crystal  symmetry  case  functional  remark  result  experiment
IKPtS6  No. 162  -  PET-OMat-S (machine-learned potential)  -  highest phonon frequency at q = 0 for the cell used in the calculation 338.4 cm⁻¹; energy difference ΔE with respect to the P312 ordered configuration 36.59 meV/atom  -
ordered In0.5Al0.5Sb  No. 115  -2.25% biaxial strain in the (001) plane  TPSS  -  strain energy per atom 7.725 meV/atom; mean in-plane stress σ∥ (positive = tensile) -1.639 GPa  -
Al2O6ScY  No. 123  at 20 GPa  WC  -  me* 0.59 m_0  -
Fe3RuW2  No. 40  +1% biaxial strain in the (010) plane, other dimensions held  PBEsol  doubtful  computed bandgap energy 0.0 eV  -
S4SnV  No. 156  -  MACE-MPA-0+D3(BJ) (machine-learned potential)  -  elastic stiffness coefficient c44 5.44 GPa  -
Cs4S4Sn  No. 215  +1.2% biaxial strain in the (001) plane  PBEsol  -  strain energy per atom 0.828 meV/atom; mean in-plane stress σ∥ (positive = tensile) 0.322 GPa  -
ordered W0.5Mo0.5N  No. 25  -0.5% biaxial strain in the (010) plane  LDA  -  maximum first-shell N–neighbour separation r_max 2.191 Å; ε⊥ (normal to the (010) plane) 0.361 %  -
MoNbSe4  -  2D form, +0.8% biaxial strain in its plane  PBEsol  -  work function φ 5.5 eV  -
InN4Y3  No. 12  C2/m order with 46% unlike pairs  PBE  -  formation enthalpy -1.2 eV per atom  -
Al2BiLuO6  No. 123  at 5 GPa  MACE-MPA-0+D3(BJ) (machine-learned potential)  without LO-TO splitting  highest Γ-point phonon frequency 820 cm⁻¹  -
CrSe  P63/mmc  -  LDA  not the ground state  total magnetic moment per atom 1.6 μB per atom  -
SiTi  No. 65  started as Amm2  MACE-MPA-0 (machine-learned potential)  -  total energy with respect to the Cmmm structure 0.00 meV/atom  -
zinc-blende CdSe  No. 216  on the lattice of HgSe  r2SCAN  -  bulk modulus K 46 GPa  unstrained CdSe (P63mc): bulk modulus 53.2 GPa (ultrasonics)
S2V  -  2D form  PBE  -  spin polarisation in the vicinity of the Fermi level 0.73 %; average two-dimensional elastic modulus E2D 92.43 N/m  -
Ge5C3  P-43m  -1% uniaxial strain along [001]  PET-OMat-S (machine-learned potential)  -  strain energy per atom 0.708 meV/atom; applied uniaxial stress (σ > 0 for tension) -1.627 GPa  -
Ge2MoSi2W  No. 99  -  PET-MAD-S 1.6 (machine-learned potential)  -  formation enthalpy -0.2 eV per atom  -
InO3Sc  No. 194  on the lattice of ScGaO3  mBJ  -  directionally averaged hole effective mass (harmonic mean) 1.462 m_0  -
CoNiRuSi6  No. 156  +6.75% shear strain between [0001] and [1-100]  PBEsol  -  N(E) within ~0.2 eV of EF 0.358 states/eV per atom; strain energy per atom 12.05 meV/atom; shear stress 4.502 GPa  -
MoSe2  -  2D form, -1.5% biaxial strain in its plane  PBEsol  -  CBM depth below vacuum 3.8 eV  -
AlAsO4  No. 82  -  PBE+D3  doubtful: it includes the strain energy of another functional's geometry  formation enthalpy -1.9 eV per atom  AlAsO4 (P3121): formation enthalpy -2.4721 eV/atom (298.15 K)
O5Ta2  No. 139  -  PET-MAD-S 1.6 (machine-learned potential)  -  V/N 19 Å³ per atom  O5Ta2 (Pmmm): volume 12.73 Å³/atom (diffraction)
forsterite (Mg2O4Si)  No. 62  +1.5% uniaxial strain along [100]  r2SCAN  -  directionally averaged hole effective mass (harmonic mean) 2.214 m_0; strain energy per atom 1.131 meV/atom; applied uniaxial stress (σ > 0 for tension) 2.638 GPa  -
CdMnTe2  No. 65  -  PBEsol  -  highest spin magnetic moment among all atomic sites 4.412 Bohr magnetons  -
CdLiO4P  No. 82  +1.6% biaxial strain in the (110) plane, other dimensions held  PBE  without LO-TO splitting  highest Γ-point phonon frequency 954 cm⁻¹  -
BaCaGa2Bi2  P2/m  -  PET-MAD-S 1.6 (machine-learned potential)  -  lowest optical-branch frequency at the BZ center (negative for an imaginary mode) 36.18 cm⁻¹  -
Ga2SeS  P-6m2  -  r2SCAN+rVV10  -  computed bandgap energy 1.6 eV  -
wurtzite BN  -  -1.6% biaxial strain in the (11-20) plane  PBEsol  -  εs 7  unstrained BN (cubic): static permittivity 7.1 (polycrystal, 298 K, hot-pressed compact of crystallites, infrared reflectivity oscillator analysis)
cubic CaTiO3  Pm-3m  -  HSE06  -  computed Eg (direct) 3.830 eV  CaTiO3 (orthorhombic perovskite, Pnma): smallest direct gap 3.5 eV (Gamma-Gamma, approximate)
Ta3Nb3Ga2  Pmm2  -3% uniaxial strain along [100]  PET-OMAD-S (machine-learned potential)  -  strain energy per atom 12.81 meV/atom; applied uniaxial stress (σ > 0 for tension) -8.352 GPa  -
wurtzite AlN  No. 186  -  PET-MAD-S 1.6 (machine-learned potential)  -  bulk modulus K 193 GPa  bulk modulus 207.9 GPa (hexagonal)
ordered Hf0.25Ti0.75Si  No. 47  -0.5% biaxial strain in the (001) plane  PBE  -  lattice parameter a 3.691 Å; unit-cell edge length b 4.307 Å; c-axis lattice parameter 7.685 Å; theoretical density 5.905 g cm⁻³; mean nearest-neighbor separation 2.645 Å; shortest center-to-vertex distance in the Hf coordination polyhedron 2.715 Å  -
SrCaTi2O6  P4/mmm  -  HSE06  -  computed Eg (direct) 3.395 eV  -